Computed values

compound  symmetry  case  functional  remark  result  observed
Ni2Pd3PtSi3  Amm2  -  PBEsol  -  cell volume per atom 13 Å^3/atom  -
CTiO4  F-43m  -  r2SCAN  doubtful  mh* (harmonic average over directions) 1.576 m_0  -
CaGe  Cmcm  -  PBE  -  theoretical density 3.724 g cm⁻³; mean nearest-neighbour distance 2.868 Å; length of lattice vector a 4.568 Å; lattice parameter b 10.88 Å; unit-cell edge length c 4.044 Å; average distance from the Ca site to its 15 nearest neighbors 3.539 Å  a = 4.57, b = 10.832, c = 3.998 Å (single crystal, 200 K, single-crystal X-ray diffraction, on the paper's own axes)
SnTiSr2O6  I4/m  ε = +1.5% along [001], all other strain components zero  rigid-ion Morse (force field)  doubtful  E(ε) − E(0) 2.246 meV atom⁻¹; uniaxial tensile stress (negative in compression) 3.649 GPa  -
Fe3MnCu4O8  R-3m  -  r2SCAN  -  calculated band gap on the k-point mesh, which may exceed the true gap (0 if below 0.1 eV) 0.00 eV  -
Nb2O5  I4/mmm  -  LDA  -  cell volume per atom 18 Å^3/atom  Nb2O5 (C2/c): volume = 11.91 Å³/atom (diffraction)
CuAu-type BiNa  -  -  r2SCAN  -  lowest zone-center optical phonon frequency (negative if imaginary) 102.4 cm⁻¹  -
SnNbBa2O6  P4/mmm  -  SevenNet-l3i5 (machine-learned potential)  -  cell volume per atom 15 Å^3/atom  -
CrWSe4  P-6m2  -  PBE  -  mh* (harmonic average over directions) 1.401 m_0  -
GeSi5  I-4m2  biaxially strained by -0.5% in the (110) plane  PET-MAD-S 1.6 (machine-learned potential)  without LO-TO splitting  top zone-centre optical mode 501 cm⁻¹  -
NbSSe  -  sheet  LDA  -  DOS within ~0.2 eV of EF 0.931 states/eV per atom  -
Co6LiB4  P-6m2  with the lattice vectors of LiCo6P4  WC  doubtful: a control may not isolate what it is meant to, or may not be quite as described  DOS within ~0.4 eV of EF 1.077 states/eV per atom  -
TiZrMn2O6  R3  -  HSE06  -  calculated VBM–CBM gap 3.4 eV  -
HfAl2SrO6  Imm2  uniaxial strain ε = -1.5% along [100]  HSE06@PBE  -  calculated minimum direct band gap 5.931 eV  -
SnCoLi2S4  Fmm2  -  PBEsol  doubtful: the gap is so narrow that the bands may be inverted  electron effective mass 1.28 m_0  -
Si5GeN8  Cc  biaxially strained by -1% in the (001) plane  r2SCAN  -  longest N bond length in the first coordination shell 1.836 Å; perpendicular strain ε⊥ along the (001) normal 0.572 %  -
SnWO5  Pm  -3.6% uniaxial strain along [001]  HSE06@PBE  -  calculated minimum direct band gap 2.996 eV  -
NbTaO5  P21/m  under +2.25% shear between [010] and [100]  SevenNet-l3i5 (machine-learned potential)  -  E(ε) − E(0) 1.145 meV atom⁻¹; shearing stress (τ) 1.132 GPa  -
FeYGe3  Cmmm  -  PBE  -  heat of formation -0.4 eV/atom  -
Ba3N  P63/mcm  uniaxial strain ε = -1% along [0001]  PW91  -  DOS within ~0.2 eV of EF 0.769 states/eV per atom  -
TiCs2Cl6  Fm-3m  -  PBE  -  theoretical density 2.962 g cm⁻³; mean nearest-neighbour distance 2.673 Å; length of lattice vector a 10.57 Å; average distance from the Cs site to its 12 nearest neighbors 3.747 Å  density = 3.28 g/cm³ (298 K), a = 10.24 Å
Al3GaIn2N6  Cm  uniaxial strain ε = -2.4% along [100]  PET-MAD-S 1.6+D3(BJ) (machine-learned potential)  -  cell volume per atom 12 Å^3/atom  -
Sn2LaKO6  P4/mmm  biaxially strained by +2.4% in the (001) plane  r2SCAN  -  calculated minimum direct band gap 2.463 eV  -
Al2SeS  R3m  -  PET-OMat-S+D3(BJ) (machine-learned potential)  -  heat of formation -0.8 eV/atom  -
α-AlNaO2  -  biaxially strained by -2.4% in the (0001) plane  PBE+D3  -  calculated minimum direct band gap 5.246 eV  -
C1b PtMnSb  -  -  r2SCAN  -  DOS within ~0.2 eV of EF 0.302 states/eV per atom; Fermi velocity averaged over the Fermi surface 8.129 10⁵ m/s; spin polarization near the Fermi level 42.22 %; largest atomic spin magnetic moment 4.121 μ_B  ordered moment = 4.02 μB (for Mn, XMCD sum rules)
MoWO6  Imma  -  optB88-vdW  doubtful: the gap is so narrow that the bands may be crossed or inverted  calculated VBM–CBM gap 0.1 eV  -
ZnCdS2  R3m  -  GLLB-SC  -  calculated minimum direct band gap 2.656 eV  -
AlMn2Nb  Fm-3m  spins antiparallel between neighbouring (111) planes  WC  -  magnetic moment 0.0 Bohr magnetons per atom  -
ZrHfO4  P21/c  biaxially strained by -1.5% in the (001) plane  CHGNet 0.3.0 (machine-learned potential)  -  cell volume per atom 13 Å^3/atom  -
Ti2SrBaO6  R3m  biaxially strained by -2% in the (0001) plane  PET-MAD-S 1.6 (machine-learned potential)  -  cell volume per atom 12 Å^3/atom  -
MoTaS4  P-6m2  -  PBE+D3(BJ)  without LO-TO splitting  top zone-centre optical mode 448 cm⁻¹  -